Simulation summary

We ran DFT-r2SCAN on a (100)-oriented Ca3 In1 O1 surface [Pm-3m] (remark: on the Ca2O side of (100), with the saddle 0.02 eV below the gas) and found that its r2SCAN activation energy for NH3 dissociation from the gas phase is 0.00 eV.
We ran DFT-r2SCAN on VW2O6 [P42/mnm] and found that its total magnetic moment per atom is 0.00 Bohr magnetons per atom.
We ran DFT-r2SCAN on a (010)-oriented Au5 Ba1 Sn2 surface [Immm] (slab: large) and found that its adsorption energy of COOH calculated with the r²SCAN functional is -0.76 eV, its adsorption energy of HCOO calculated with the r²SCAN functional is -1.41 eV and its adsorption energy of COOH relative to that of HCOO at the r²SCAN level is 0.65 eV.
We ran DFT-r2SCAN on C3 V4 [Cmmm] and found that its shear modulus μ is 168 GPa and its Young's modulus E is 413 GPa.
We ran DFT-HSE06 on ordered PbCu2Cd0.5Zn0.5S4 [P-42m] and found that its calculated band gap is 0.00 eV.
We ran r²SCAN+U on Mo1 O7 Sc1 V1 [P-1] and found that its crystallographic density D_x is 3.26 g/cm3 and its energy above the lowest-energy combination of other phases is 7 meV/atom.
When a (10-14)-oriented calcite-type GaBO3 surface (atoms: as cut) is calculated with r²SCAN+rVV10, the IE (semilocal DFT) is 7.93 eV and the electron affinity (semilocal DFT) is 2.88 eV.
When Pt3 Sb4 Zr3 [I-43d] is calculated with HSEsol, the total magnetic moment per atom is 0.00 Bohr magnetons per atom.
When Ir1 Ti8 W2 [C2/m] is calculated with DFT-r2SCAN, the volume is 16.2 Å3/atom.
When a (11-21)-oriented Al1 Si1 W1 surface [P3_212] is calculated with DFT-r2SCAN, the work function Φ is 4.54 eV.
We ran r²SCAN+rVV10 on Au3 Hf1 [Pmmn] and found that its bulk modulus B is 178 GPa.
We ran DFT-r2SCAN on a (210)-oriented Ge2 Ni4 Y1 surface [P4_2/mnm] (without spin polarization) and found that its work function Φ is 3.93 eV.
When Ge64 Ti1 [P-43m] is calculated with DFT-r2SCAN, the total magnetic moment per atom is 0.04 Bohr magnetons per atom.
We ran the study of a defect (r²SCAN, against HSE06's band edges) on an interstitial Zn atom in S2 Sn1 [Fd-3m] and found that its defect formation enthalpy at mid-gap E_F under the growth conditions most favourable to the defect is -0.66 eV and its interstitial formation energy at mid-gap (elemental reference) is -2.15 eV.
We ran r²SCAN+rVV10 on defect chalcopyrite CdGa2Te4 and found that its calculated smallest direct gap is 1.65 eV.
When a (001)-oriented Mn2 Sc1 surface [Cmcm] is calculated with DFT-r2SCAN, the work function Φ is 3.09 eV.
When B2 V3 [P4/mbm] is calculated with DFT-r2SCAN, the elongation of the Wulff shape is 1, the particle flatness (Wulff model) is 1.06, the dominant facet family's share of the equilibrium crystal shape (ECS) area is 38 %, the area-weighted mean surface energy from the Wulff construction is 3.73 J m⁻², the formation energy ΔE_f for a 5 nm crystallite is -0.512 eV per atom and the sphericity of the equilibrium crystal shape is 0.96.
We ran DFT-r2SCAN on a (010)-oriented ordered Ba0.0625Ca0.9375GeO3 surface [Cm] and found that its surface formation energy is 1.26 J m⁻².
When a neutral missing O atom in orthorhombic perovskite CdHfO3 is calculated with DFT-r2SCAN, the change in net spin moment caused by a single vacancy is 0.00 Bohr magnetons.
We ran DFT-r2SCAN on Gd1 Pd3 [Pm-3m] (remark: the magnetic order is undecided) and found that its spontaneous magnetization is 1.19 T, its modulus of the electron spin polarization P(E_F) is 3 % and its energy gain of the FM state over the most stable alternative spin configuration is -1 meV per magnetic atom. In experiments on it, the saturation moment per atom is 1.75 μB (cubic AuCu3 type, 1.8 K, isothermal magnetisation).
When a (021)-oriented Os2 Ta3 surface [Cmm2] is calculated with DFT-r2SCAN, the surface formation energy is 3.20 J m⁻².
When C3 Hf2 V2 [R-3m] (face: (0 0 1), rich: C) is calculated with DFT-r2SCAN, the (001) surface energy γ for the lowest-energy termination at the carbon-rich limit is 2.27 J m⁻² and the work function of the most stable (001) termination in the C-rich limit is 4.29 eV.
We ran r²SCAN+D4 on ScTa2S6 [C2/m] and found that its calculated band gap is 0.00 eV.
We ran DFT-r2SCAN on Fe1 Sc3 Si3 [C2/m] and found that its crystallographic density D_x is 3.86 g/cm3, its energy above the lowest-energy combination of other phases is 2 meV/atom, its E_coh is 5.16 eV per atom and its density of states at the Fermi energy is 0.46 per eV per atom.